Computed values

Task: estimate the SevenNet-l3i5 (machine-learned potential) result for A15 Nb3Ga.
Answer: V/N 18 A^3/atom
In experiments on Nb3Ga (Pm-3n), the volume is 17.21 Å³/atom (diffraction).

Task: estimate the PBE+D2 result for cubic Li2S (pressurized to 3 GPa).
Answer: computed VBM–CBM gap 3.3 eV

Q: What does B3LYP give for MgZn2O3 (I-4m2) (+4.5% [001] uniaxial strain, lateral dimensions fixed)?
A: The computed smallest valence-to-conduction band gap at the same k-point is 3.411 eV.
Experiment gives MgZn2O3 (alloy, P63mc) a band gap of 3.99 eV (film, optical transmission).

Q: What does PET-OMat-S (machine-learned potential) give for cubic Mg2Si (+1.2% [111] uniaxial strain)?
A: The V/N is 22 A^3/atom.
When unstrained Mg2Si (Fm-3m) is measured, the volume is 21.34 Å³/atom (diffraction).

Task: estimate the GGA-PBEsol result for FeAs2 (Pnnm) (pressurized to 10 GPa).
Answer: d_max from Fe to its first coordination shell 2.316 Å and relative change in volume ΔV/V_0 -5.396 %

Q: What does GGA-PBEsol give for HfTiN2 (P-6m2) (constrained to the HfZrN2 lattice)?
A: The minimum optical phonon frequency ω_min at the Γ point (imaginary modes negative) is 141.4 1/cm, the phonon-limited in-plane resistivity ρ_ab at room temperature is 53.43 μΩ cm, the c-axis electron-phonon resistivity at room temperature is 21.69 μΩ cm, the λ is 0.475 and the electronic mean free path ℓ at room temperature is 5.074 nm.

Task: estimate the GGA-PBE result for β-MoB2 (R-3m) (+0.5% biaxial strain in the (0001) plane).
Answer: computed VBM–CBM gap 0.0 eV
Experiment gives unstrained MoB2 (phase not stated) a band gap of 0 eV (a metal, no gap).

Q: What does GGA-PBEsol give for Sc2InAlN4 (Cmmm)?
A: The reciprocal of the direction-averaged inverse hole effective mass is 0.289 m₀.

Task: estimate the GGA-PBEsol result for HfRh3 (Pm-3m) (ε_biax = -3.6% in the (001) plane).
Answer: density of states within about 0.2 eV of the Fermi energy 0.857 states/eV per atom, average v_F 4.518 10⁵ m/s, ħω_p (directional average) 6.235 eV, in-plane Drude plasma frequency 6.366 eV, bare c-axis plasma frequency ω_p,c 5.965 eV and direction-averaged ρλ 6.895 10⁻¹⁶ Ω m²

Task: estimate the GGA-PBEsol result for hcp Re (pressurized to 5 GPa).
Answer: relative change in volume ΔV/V_0 -1.226 %

Task: estimate the GGA-PBEsol result for C15 YAl2 (remark: without LO-TO splitting).
Answer: highest-frequency Γ mode without LO–TO splitting 398 1/cm

Q: What does GGA-PBE give for NbTaAl2 (I4/mmm)?
A: The density of states within about 0.2 eV of the Fermi energy is 0.435 states/eV per atom and the average v_F is 5.769 10⁵ m/s.

Q: What does GGA-PBE give for MgO (Fm-3m) (at 3 GPa) (remark: without LO-TO splitting)?
A: The highest-frequency Γ mode without LO–TO splitting is 392 1/cm.
As measured, MgO (rocksalt, Fm-3m) at ambient pressure has a highest zone-centre phonon of 396.5 cm⁻¹ (single crystal, 295 K, infrared reflectance).

Q: What does GGA-PBEsol give for B2 RuGa (Pm-3m) (ε_biax = +1% in the (110) plane)?
A: The V/N is 14 A^3/atom.
In experiments on unstrained RuGa (Pm-3m), the volume is 13.64 Å³/atom (diffraction).

Q: What does Tersoff (force field) give for B3 ZnO (ε_biax = +2.4% in the (001) plane)?
A: The V/N is 12 A^3/atom.
As measured, unstrained ZnO (P63mc) has a volume of 11.90 Å³/atom (293 K, diffraction).

Task: estimate the GGA-PBEsol result for CdZnSSe (R3m).
Answer: V/N 24 A^3/atom

Q: What does AM05 give for InAlP2 (P-4m2)?
A: The CBM effective mass is 0.26 m₀.

Task: estimate the GGA-PBEsol result for InTe (Fm-3m) (-2% biaxial strain in the (111) plane).
Answer: basal-plane ρλ 11.85 10⁻¹⁶ Ω m², out-of-plane (c-axis) ρλ product 10.85 10⁻¹⁶ Ω m² and average in-plane stress (σ_xx + σ_yy)/2 (tensile > 0) -1.321 GPa

Q: What does PET-OMAD-S (machine-learned potential) give for Co2ZrSi2 (Fmmm)?
A: The V/N is 13 A^3/atom.

Q: What does revPBE give for tetragonal Pt2Si (ε_biax = +1.5% in the (001) plane)?
A: The V/N is 16 A^3/atom.
As measured, unstrained Pt2Si (I4/mmm) has a volume of 15.49 Å³/atom (diffraction).

Task: estimate the r²SCAN+D3(BJ) result for KF (Fm-3m).
Answer: computed smallest valence-to-conduction band gap at the same k-point 7.015 eV
Measurements on it find an optical gap of 9.8 eV (lowest absorption peak).

Q: What does r²SCAN give for Li2AuGe (F-43m)?
A: The formation enthalpy is -0.5 eV/atom.

Q: What does PBE+D3 give for GaAl3As4 (I-42m) (remark: doubtful)?
A: The CBM effective mass is 0.11 m₀.

Q: What does GGA-PBEsol give for NbMoSiC (P-6m2)?
A: The room-temperature resistivity is 38 μΩ cm.

Q: What does GW (G0W0 from PBE) give for fluorite-type BaF2?
A: The computed smallest valence-to-conduction band gap at the same k-point is 9.765 eV.
Experiment gives it a smallest direct gap of 11.0 eV (fluorite, single crystal, Γ15-Γ1 interband transition, above exciton peak, reflection spectra).

Q: What does rev-vdW-DF2 give for GaAlP2 (P3m1) ((0001) in-plane biaxial strain of +2%, no out-of-plane cell relaxation)?
A: The ΔE vs. the undeformed cell is 9.891 meV atom⁻¹ and the average in-plane stress (σ_xx + σ_yy)/2 (tensile > 0) is 3.772 GPa.

Task: estimate the GGA-PBEsol result for NiAs-type PtSb (P63/mmc).
Answer: basal-plane ρλ 10.05 10⁻¹⁶ Ω m² and out-of-plane (c-axis) ρλ product 11.42 10⁻¹⁶ Ω m²

Task: estimate the GGA-PBEsol result for TiTaCN (P4/mmm).
Answer: elastic constant C13 122.5 GPa, elastic constant C33 732.7 GPa, elastic constant C44 171.6 GPa, Voigt-Reuss-Hill Poisson ratio ν_VRH 0.225, longitudinal wave speed c_L in a polycrystal 7.673 km/s and polycrystalline shear wave velocity 4.574 km/s

Task: estimate the r²SCAN result for HfSiC2 (R3m) (ε_biax = +2.4% in the (0001) plane).
Answer: computed VBM–CBM gap 1.7 eV

Task: estimate the PBEsol on HSE06 bands with spin–orbit coupling result for 2H-SiC.
Answer: hole mobility in the ab plane at room temperature 140.0 cm2/V·s, μ_h along c at room temperature 120.0 cm2/V·s, mean mobility of holes parallel to the strained plane at room temperature 130.0 cm2/V·s and hole mobility μ_h normal to the plane of strain at room temperature 140.0 cm2/V·s
Experiment gives SiC (4H, P63mc) a hole mobility of 120 cm²/(V s) (in the basal plane, 298 K) and a hole mobility of 120 cm²/(V s) (along c, 298 K). Experiment gives SiC (phase not stated) a hole mobility of 40 cm²/(V s) (300 K, drift mobility, highest value obtained).

Q: What does revTPSS give for Cd2SSe (P-4m2) (ε_biax = -2.4% in the (001) plane)?
A: The V/N is 27 A^3/atom.

Task: estimate the PET-OMat-S+D3(BJ) (machine-learned potential) result for wurtzite MgSe (P63mc) (ε_biax = -1% in the (0001) plane).
Answer: V/N 26 A^3/atom